DFT results

compound & symmetry & case & functional & remark & result & measured \\
\hline
CdBaAs2O7 & P-1 & +3% isotropic strain within the (001) plane & HSE06@PBE & - & calculated direct band gap 4.334 eV & - \\
In2AlN3 & C2/m & - & rev-vdW-DF2 & - & ⟨dNN⟩ (In site, 3-fold coordination) 2.074 Å & - \\
MnCdSSe & Cm & [010]–[001] shear strain: +3.6% & r²SCAN & - & largest single-site spin moment (m_max) 4.303 Bohr magnetons & - \\
GaAl5PAs5 & Cm & - & MACE-MPA-0 (machine-learned potential) & - & cell volume per atom 22.9 Å3/atom & - \\
PbFI & P4/nmm & - & PBE0 & - & calculated direct band gap 3.916 eV & - \\
PbMg & Pmma & +3% (001) biaxial strain, out-of-plane dimension fixed & PBE & doubtful & mean density of states in a window of roughly ±0.2 eV centred on EF 0.429 states/eV per atom; energy difference ΔE with respect to the unstrained lattice 11.49 meV atom⁻¹ & - \\
CrLiCsO4 & F-43m & +3% isotropic strain within the (111) plane & HSEsol & - & calculated energy band gap 4.11 eV & - \\
triclinic Al11Mn4 & - & +3.6% isotropic strain within the (100) plane & PBE & - & maximum first-shell bond length around aluminum 3.047 Å; lattice strain Δd/d0 of the (100) planes -1.669 % & - \\
TaSiC2 & P6_3mc & -1.5% [1-100] uniaxial strain & PBEsol & - & calculated energy band gap 0.00 eV & - \\
body-centered cubic Mo & - & - & PBEsol & - & mean density of states in a window of roughly ±0.2 eV centred on EF 0.625 states/eV per atom; average vF 7.925 10⁵ m/s; Hill shear modulus 125.2 GPa; Hill Young's modulus EH 326.7 GPa; second-order elastic constant C11 488.5 GPa; second-order elastic constant C12 173.4 GPa & shear modulus = 120 GPa (bcc), Young's modulus = 324 GPa (bcc), C11 = 459 GPa (single crystal, 298 K), C12 = 176 GPa (bcc, single crystal, 298 K) \\
PtPdSi2 & Cc & +3% biaxial strain in the (010) plane, other dimensions held & PBE & - & ⟨dNN⟩ 2.470 Å; minimum distance from Si to its nearest neighbors 2.445 Å; maximum first-shell bond length around silicon 3.003 Å & - \\
ScSbSeTe2 & P2_1/m & -4.5% (001) biaxial strain, out-of-plane dimension fixed & r²SCAN+D3(BJ) & doubtful & electron band mass 0.62 m_e & - \\
TaRhTe4 & - & sheet & PBE & doubtful & electron work function 4.45 eV & - \\
Ga3P2As & P3m1 & +1.5% uniaxial strain along [0001] & HSE06@PBE & - & calculated direct band gap 2.189 eV & - \\
AlScO3 & R3 & -0.5% isotropic strain within the (0001) plane & PBEsol & - & calculated direct band gap 4.516 eV & - \\
Al3Mo & I4/mmm & - & PBEsol & - & minimum optical phonon frequency ω_min at the Γ point (imaginary modes negative) 198.2 1/cm & - \\
V8CN & P4/mmm & - & LDA & doubtful: it includes the strain energy of another functional's geometry & formation enthalpy -0.33 eV atom⁻¹ & - \\
FeSi-type RuSi & P2_13 & +3.6% isotropic strain within the (001) plane & SevenNet-0 (machine-learned potential) & - & cell volume per atom 13.3 Å3/atom & - \\
Zn3P2 & Ia-3 & - & r²SCAN & doubtful & electron band mass 0.26 m_e & - \\
hexagonal diamond Si & P63/mmc & +0.5% biaxial strain in the (10-10) plane & PBEsol & - & cell volume per atom 20.3 Å3/atom & unstrained Si (Fd-3m): volume = 20.02 Å³/atom (diffraction) \\
Pb2SnTiO6 & I4mm & - & PBEsol & - & electron band mass 0.32 m_e & - \\
AlInAsP & Pmm2 & - & PBEsol & - & calculated direct band gap 1.028 eV & - \\
ZrV2IrSi4 & Pm & - & PBEsol & - & formation enthalpy -0.51 eV atom⁻¹ & - \\
C15 Zn2Mg & Fd-3m & relaxed from Fd-3m & PET-OMAD-S (machine-learned potential) & - & cell volume per atom 15.9 Å3/atom & Zn2Mg (P63/mmc): volume = 16.23 Å³/atom (diffraction) \\